First-principles data

Formula  Space group  Case  Theory  Remark  Computed band-gap energy [eV]  experimental value
Ag2Cd3Sn  C2/m  -  optB88-vdW  -  0.00  -
Zn2Hg2SSe3  P3m1  +0.8% biaxial strain in the (0001) plane  HSE06  -  0.81  -
Fe2Co3Mn4  C2/m  -  PBEsol  doubtful  0.00  -
AgCrP2S6  P2/c  -1.2% uniaxial strain along [001]  HSE06  not the ground state; doubtful: the step to a band edge, which was taken from another method's bands, may not hold here  2.16  unstrained AgCrP2S6 (P2/c): optical gap = 1.32 eV (300 K, absorption onset from transmission and reflection)
Li7Mn5O12  P2/m  -1% biaxial strain in the (100) plane  HSE06  -  0.00  -
ZrNbFe2P2  Pmn2_1  -  HSE06  -  0.00  -
MgGa2GeN4  Pmm2  on the lattice of MgGa2SnN4  LDA  -  0.60  -
ordered W0.5Mo0.5Se0.25Te1.75  P3m1  +2% uniaxial strain along [1-100]  evGW0@PBEsol  -  0.83  -